Computed values

With PET-MAD-S 1.6+D3(BJ) (machine-learned potential), we obtain for Cs₂Rb₂AuIBr₂ (space group Cmmm) a ΔH_f of -1.61 eV atom⁻¹. Calculations on V2CuGa (space group Pmmm) with optPBE-vdW yield an electronic DOS in a window of about ±0.2 eV centered on the Fermi energy of 0.902 states/eV per atom and a Fermi velocity averaged over the Fermi surface of 2.898 10⁵ m/s. With PBEsol+D3(BJ), we obtain for CsNa₂BN₂ (space group I4/mmm) (remark: doubtful) a hole conductivity effective mass (directional harmonic mean) of 2.584 m_0. With DFT (r2SCAN), we obtain for MgBe₅S₂Te₄ (space group P3m1) (-3% uniaxial strain along [0001]) a min. optical phonon freq. at Γ (imag. as negative) of 29.19 cm⁻¹. With CHGNet 0.3.0 (machine-learned potential), we obtain for VPt (space group P2₁/m) a min. optical phonon freq. at Γ (imag. as negative) of 41.25 cm⁻¹. With PET-MAD-S 1.6 (machine-learned potential), we obtain for Ba₂MgAu (space group P4/mmm) a min. optical phonon freq. at Γ (imag. as negative) of 56.02 cm⁻¹. With hybrid DFT (HSE06), we obtain for Sn3GeO8 (space group P-4m2) a theoretical minimum vertical band gap of 3.471 eV. Calculations on Ta2TiSi2C5 (space group P3m1) (-3% biaxial strain in the (11-20) plane) with PET-OMAD-S (machine-learned potential) yield a min. optical phonon freq. at Γ (imag. as negative) of 60.81 cm⁻¹. With DFT-PBEsol, we obtain for Ba₄Mg₂PtAuSn₄ (space group Imm2) a min. optical phonon freq. at Γ (imag. as negative) of 33.94 cm⁻¹. Calculations on Ba₂BiSbO₅ (space group P2₁) with r2SCAN+D4 yield an electron effective mass of 0.60 m_0. Calculations on LiCuH (space group P4/mmm) with DFT (r2SCAN) yield an electronic DOS in a window of about ±0.2 eV centered on the Fermi energy of 0.222 states/eV per atom, a Fermi velocity averaged over the Fermi surface of 8.502 10⁵ m/s, an isotropically averaged Drude plasma energy of 6.966 eV, an in-plane Drude plasma frequency of 7.341 eV, a c-axis Drude plasma frequency of 6.146 eV and a directionally averaged resistivity–mean free path product of 9.192 10⁻¹⁶ Ω m². With DFT-PBEsol, we obtain for Al₂SnO₅ (space group Cmcm) a θ_D^el of 617.4 K. Calculations on ZnPb₂SnTe₄ (space group P2/m) with SevenNet-l3i5 (machine-learned potential) yield a min. optical phonon freq. at Γ (imag. as negative) of -46.63 cm⁻¹. With GAM, we obtain for La3SbBiAs (space group C2/c) a theoretical electronic band gap of 0.00 eV. When TiC (Fm-3m) is measured, the volume is 10.13 Å³/atom (diffraction). Calculations on rock-salt TiC (space group Fm-3m) with DFT-PBEsol yield an atomic volume of 9.9 Å^3/atom. Calculations on Nb₂Pd₃ (space group Immm) with hybrid DFT (HSE06) yield a theoretical electronic band gap of 0.00 eV.